Computed values

At the r²SCAN+rVV10 level, AlPSe3 (space group R-3, No. 148) (in the FePSe3 lattice) shows a theoretical energy band gap of 0.00 eV. According to PBE0@PBE, orthorhombic ZnCl2 (uniaxially strained by -2.4% along [010]) has a theoretical energy band gap of 6.40 eV. At the GW (G₀W₀@PBE) level, InGaN2 (space group P3m1) (+2% biaxial strain in the (0001) plane) shows a theoretical energy band gap of 0.46 eV. In experiments on In0.5Ga0.5N (alloy, wurtzite, P63mc), the band gap is 1.75 eV (film, 295 K, optical absorption). At the PBE level, MgZnSiO4 (space group Imma, No. 74) (uniaxially strained by +2.4% along [001]) shows a theoretical energy band gap of 3.18 eV.